{"compound": "Sr2F3Cl", "space_group": "No. 160", "method": "PBEsol+D3(BJ)", "conduction-band effective mass [m_e]": 0.48}
{"compound": "monoclinic ZnWO4", "system": "substitutional Bi on the Zn site, 1 in 4", "method": "LDA", "calculated largest spacing between adjacent energy levels near the Fermi level [eV]": 2.223, "calculated HOMO-LUMO energy gap ΔEHL [eV]": 0.000}
{"compound": "molybdenum cobalt nickel silicide Mo2Co2NiSi4", "space_group": "No. 156", "method": "PET-OMat-S (machine-learned potential)", "remark": "without LO-TO splitting", "highest-frequency Γ mode without LO–TO splitting [cm-1]": 349}
{"compound": "Ag3AuAs4O12", "space_group": "C2", "method": "PBE", "maximum zone-centre vibrational frequency of the computational cell [cm-1]": 871.8}
{"compound": "GaAl2PAs2", "space_group": "No. 156", "system": "neutral vacant Ga site, 24-atom cell, from the pure elements", "method": "PBEsol", "remark": "doubtful", "formation energy [eV]": 3.5}
{"compound": "TiWTa2Ge4Si4", "space_group": "No. 21", "method": "r²SCAN+rVV10", "remark": "doubtful: it includes the strain energy of another functional's geometry", "mixing energy relative to TiTaGe2Si2 and WTaGe2Si2 in the F222 structure [meV atom⁻¹]": -0.597}
{"compound": "Ta-Ru-Al compound TaRu2Al", "space_group": "No. 123", "system": "(110) face, 6.5 Å film", "method": "LDA", "remark": "doubtful: it includes the strain energy of another functional's geometry", "surface energy γ [J/m2]": 2.8}
{"compound": "indium aluminum gallium sulfide In2AlGaS6", "space_group": "No. 1", "method": "r2SCAN", "average nearest-neighbor distance around Al (CN = 4) [Å]": 2.271}
{"compound": "O3-NaCoO2", "system": "neutral vacant Na site, 28-atom cell", "method": "r2SCAN", "calculated largest spacing between adjacent energy levels near the Fermi level [eV]": 1.521, "calculated HOMO-LUMO energy gap ΔEHL [eV]": 0.000}
{"compound": "BaSrSi4", "space_group": "C2221", "method": "PET-MAD-S 1.6 (machine-learned potential)", "V/N [Å³/atom]": 24}
{"compound": "sinoite (Si2N2O)", "system": "(010) face, 11.0 Å film", "method": "PBEsol", "ionisation energy [eV]": 6.4}
{"compound": "Bi2Sb2Se3Te3", "space_group": "Pm", "method": "PBE+D3(BJ)", "V/N [Å³/atom]": 30}
{"compound": "calcium titanium tin oxide Ca2TiSnO6", "space_group": "No. 123", "method": "r2SCAN", "remark": "doubtful", "harmonic mean of the directional hole effective masses [m_e]": 1.146}
{"compound": "ordered Sb2Se1.5Te1.5", "system": "2D sheet", "method": "HSE06", "remark": "doubtful: a label or description may not fit the structure that was computed", "calculated E_gap [eV]": 0.8}
{"compound": "(101) CuAu-type MgIn surface", "system": "13.1 Å film", "method": "PBE", "surface energy γ [J/m2]": 0.4}
{"compound": "Pt", "space_group": "Fm-3m", "system": "(001) surface, 17.9 Å film", "method": "MACE-MPA-0 (machine-learned potential)", "surface energy γ [J/m2]": 2.0, "lab value": "Pt (Fm-3m): mean surface energy = 2.28 J/m² (polycrystal)"}
{"compound": "Ti2CN", "space_group": "R-3m", "system": "(11-20) surface, 9.1 Å film", "method": "vdW-DF", "remark": "doubtful: it includes the strain energy of another functional's geometry", "surface energy γ [J/m2]": 3.2}
{"compound": "strontium calcium cadmium bromide SrCa3Cd4Br16", "system": "2D sheet", "method": "MACE-MPA-0 (machine-learned potential)", "alloy formation energy referenced to the corresponding CaCdBr4 and SrCdBr4 sheets [meV atom⁻¹]": 1.079}
{"compound": "(110) B3 BeTe surface", "system": "6.0 Å film", "method": "LDA", "remark": "doubtful: it includes the strain energy of another functional's geometry", "surface energy γ [J/m2]": 0.7}
{"compound": "quartz (SiO2)", "space_group": "No. 152", "system": "(0001) face, 9.1 Å film", "method": "HSE06@PBE", "ionisation energy [eV]": 9.7, "lab value": "SiO2 (amorphous): ionisation energy = 9.4 eV"}
{"compound": "ordered Mo0.5W0.5S2", "space_group": "No. 8", "system": "2D sheet, 2 layers", "method": "LDA", "harmonic mean of the directional hole effective masses [m_e]": 0.958}
{"compound": "BiBr3", "space_group": "C2/m", "system": "sheet, 1 layer", "method": "HSE06@PBE", "calculated minimum direct band gap [eV]": 3.913}
{"compound": "ordered Si1.5Ge1.5N4", "space_group": "No. 166", "method": "PET-MAD-S 1.6 (machine-learned potential)", "E_f [eV/atom]": -0.5}
{"compound": "(001) bcc Fe surface", "system": "14.2 Å film", "method": "PBE", "WF [eV]": 3.9, "lab value": "work function = 4.67 eV ((001) face)"}